Simulation summary

compound  space group  system  theory  remark  result  experiment
Ag3Cu4Al3  #156  -  r2SCAN  doubtful  density of states within about 0.2 eV of the Fermi level 0.194 states/eV per atom  -
Nb2CrSe4  #12  ε_[100] = +2%, uniaxial  PBEsol  doubtful  longest distance from Nb to its first shell of neighbours 2.890 Å; mean transverse strain -0.512 %  -
gallium antimonide (GaSb)  -  +4.5% (001) biaxial strain, out-of-plane dimension fixed  vdW-DF2  -  energy relative to the unstrained cell 26.55 meV/atom; mean in-plane stress, positive in tension 2.572 GPa  -
Hg2ZnS2Se  #156  ε_[1-100] = -2%, uniaxial  PBE  -  volume 25.6 Å³ per atom  -
Eu3Ga3Sn4  #220  -  PBE+U  -  lattice constant a 10.29 Å  -
ScCu2PS2  #139  uniaxial [100] strain of -3%, laterally clamped  PBEsol  -  mean distance to the nearest neighbour 2.371 Å; shortest distance from S to its first shell of neighbours 2.279 Å; longest distance from S to its first shell of neighbours 2.564 Å  -
bunsenite (nickel(II) oxide)  -  under biaxial strain of +0.75% in the (001) plane  LDA  not the ground state  net magnetic moment 0.00 μB per atom  -
ScSbSTe2  #160  keeping the InSbSTe2 lattice  WC  -  mean electron effective mass 0.33 electron masses  -
CsAgH2  #166  -  PBE+SOC  doubtful: it includes the strain energy of another functional's geometry  formation energy 0.25 eV per atom  -
gamma-CuBr  F-43m  -  PBEsol  -  volume 21.8 Å³ per atom  volume 23.03 Å³/atom (diffraction)
YAl2N3  #164  -  PET-OMat-S (machine-learned potential)  -  formation energy -1.21 eV per atom  -
gallium trifluoride (GaF3)  #167  -  GLLB-SC  -  calculated band gap 8.96 eV  band gap 9.8 eV
Nb6V3Ni3C2  #44  -  PBE  -  net magnetic moment 0.00 μB per atom  -
Ca6SiGeO2  #44  ε_[100] = +1.6%, uniaxial  PBE  -  lattice constant a 6.794 Å; lattice constant b 9.437 Å; lattice constant c 6.698 Å; density 2.886 g/cm³; mean distance to the nearest neighbour 2.523 Å; shortest distance from Ge to its first shell of neighbours 3.074 Å  -
RuIrNiAl3  #99  -  PBE  -  lattice constant a 3.005 Å; lattice constant c 8.733 Å; density 9.114 g/cm³; mean distance to the nearest neighbour 2.553 Å  -
alpha′-CoFe  -  -  PBE  -  formation energy -0.06 eV per atom  -